Calculated properties

Rb₂Pd₃Se₄ (Fddd) was studied in r2SCAN+rVV10, where its theoretical band gap equals 1.04 eV.
Sc2Cu3Ga5 (Cmc21) was studied in r²SCAN, where its theoretical band gap equals 0.00 eV.
C₇H₇N₃O₃ (Pmn2₁) was studied in HSE06, where its theoretical band gap equals 3.42 eV.
zircon-type HoVO₄ was studied in GW (G0W0 from r2SCAN) (remark: 4f levels left out), where its theoretical band gap equals 5.20 eV. Experimentally, it has a band gap of 3.79 eV (optical absorption).
MnF₃ (Pbam) was studied in HSE06, where its theoretical band gap equals 1.76 eV.
Li₃Mn₂CrO₆ (C2/m) was studied in HSE06, where its theoretical band gap equals 2.33 eV.
Within HSE06, YSbO₄ (C2/c) is found to have a theoretical band gap of 4.13 eV.
Within HSE06, Sr₂Sn₂N (P2₁/m) is found to have a theoretical band gap of 0.00 eV.